* rock-salt TiC in No. 225: DFT-PBE density of states within about 0.2 eV of the Fermi level 0.150 states/eV per atom, shear modulus (Hill average) 179.4 GPa, Young's modulus (Hill average) 435.6 GPa, elastic constant C11 519.4 GPa, elastic constant C12 121.4 GPa, elastic constant C44 167.3 GPa [experiment: shear modulus 186 GPa (face centered cubic), Young's modulus 460 GPa (cubic), C11 500 GPa, C12 113 GPa (cubic, single crystal, 298 K), C44 175 GPa (cubic, single crystal, 298 K)]
* Pt3In3BC in Amm2: DFT-PBE (remark: doubtful) density of states within about 0.2 eV of the Fermi level 0.343 states/eV per atom
* Al₄RhPt in No. 123, +3% uniaxial strain along [100]: DFT-PBEsol density of states within about 0.2 eV of the Fermi level 0.414 states/eV per atom, energy relative to the unstrained cell 10.75 meV/atom, uniaxial stress, positive in tension 6.492 GPa
* AlBP2 in Pmma: rev-vdW-DF2 density of states within about 0.2 eV of the Fermi level 0.034 states/eV per atom
* Lu8Te in P-62m, -1% uniaxial strain along [11-20]: DFT-PBE density of states within about 0.2 eV of the Fermi level 1.006 states/eV per atom, energy relative to the unstrained cell 0.738 meV/atom, uniaxial stress, positive in tension -0.837 GPa
* ZrHfN in No. 65, +2% uniaxial strain along [010], other dimensions held: optB86b-vdW density of states within about 0.2 eV of the Fermi level 0.476 states/eV per atom
* Nb₂N in No. 164: r²SCAN+rVV10 density of states within about 0.2 eV of the Fermi level 0.366 states/eV per atom, mean Fermi velocity 6.541 10⁵ m/s
* V₄CN₃ in No. 221, -2.4% uniaxial strain along [001]: DFT-r2SCAN density of states within about 0.2 eV of the Fermi level 0.719 states/eV per atom, uniaxial stress, positive in tension -17.87 GPa
* Ni₆PtFe in No. 123, +3% uniaxial strain along [110]: optB88-vdW density of states within about 0.2 eV of the Fermi level 1.303 states/eV per atom, spin polarisation near the Fermi level -64.06 %, largest spin moment on one atom 2.835 μB
* hcp Ru: SCAN (remark: doubtful) density of states within about 0.2 eV of the Fermi level 0.744 states/eV per atom
* Mn₂PBr in No. 160, at 2 GPa: DFT-PBE (remark: not the ground state) density of states within about 0.2 eV of the Fermi level 0.620 states/eV per atom, mean Fermi velocity 1.862 10⁵ m/s, spin polarisation near the Fermi level -66.74 %, largest spin moment on one atom 3.814 μB
* Ba2TiRuO6 in P4/mmm: WC density of states within about 0.2 eV of the Fermi level 0.400 states/eV per atom, largest spin moment on one atom 0.005 μB
* Ni₂PdRuGe₄ in No. 6, +0.5% biaxial strain in the (001) plane: DFT (LDA) density of states within about 0.2 eV of the Fermi level 0.372 states/eV per atom
* BaAlSi in P-6m2: DFT-r2SCAN density of states within about 0.2 eV of the Fermi level 0.466 states/eV per atom, mean Fermi velocity 4.892 10⁵ m/s, shear modulus (Hill average) 40.48 GPa, Young's modulus (Hill average) 96.26 GPa, elastic constant C11 122.3 GPa, elastic constant C12 31.67 GPa
* AlSb in Pmmn, +0.8% biaxial strain in the (100) plane: DFT-r2SCAN (remark: doubtful) density of states within about 0.2 eV of the Fermi level 0.516 states/eV per atom, mean Fermi velocity 7.232 10⁵ m/s, energy relative to the unstrained cell 0.715 meV/atom, mean in-plane stress, positive in tension 0.754 GPa
* Pb₂CuZr in No. 129, +3.6% biaxial strain in the (001) plane, other dimensions held: DFT-PBEsol density of states within about 0.2 eV of the Fermi level 0.551 states/eV per atom, mean in-plane stress, positive in tension 5.926 GPa
* PdCo in No. 221: revPBE density of states within about 0.2 eV of the Fermi level 1.683 states/eV per atom, mean Fermi velocity 2.321 10⁵ m/s, spin polarisation near the Fermi level -88.82 %, largest spin moment on one atom 2.053 μB [experiment: PdCo (phase not stated): ordered moment 2 μB (for Co, neutron diffraction)]
* MoNbS₂Se₂ in No. 187: GFN1-xTB (tight binding) density of states within about 0.2 eV of the Fermi level 0.855 states/eV per atom
* GeTi2SnS6 in P4/mmm: DFT-r2SCAN density of states within about 0.2 eV of the Fermi level 0.251 states/eV per atom
* MoPt2-type Ni₂V, +1% uniaxial strain along [100]: DFT-PBEsol density of states within about 0.2 eV of the Fermi level 0.869 states/eV per atom, mean Fermi velocity 3.393 10⁵ m/s, energy relative to the unstrained cell 0.740 meV/atom, uniaxial stress, positive in tension 1.939 GPa
* Ti3Hf2C2N3 in I4/mmm, +2.4% biaxial strain in the (001) plane, other dimensions held: DFT (LDA) density of states within about 0.2 eV of the Fermi level 0.360 states/eV per atom, energy relative to the unstrained cell 24.55 meV/atom, mean in-plane stress, positive in tension 14.71 GPa
* MoTi₃Si₃Ge in No. 6: DFT-PBEsol density of states within about 0.2 eV of the Fermi level 0.632 states/eV per atom
* Pd₂LaP₂ in No. 139: revTPSS density of states within about 0.2 eV of the Fermi level 0.297 states/eV per atom
* Pd₂Pt₂GeSi₃ in No. 6, on the lattice of Pt2Ni2GeSi3: DFT-PBEsol density of states within about 0.2 eV of the Fermi level 0.249 states/eV per atom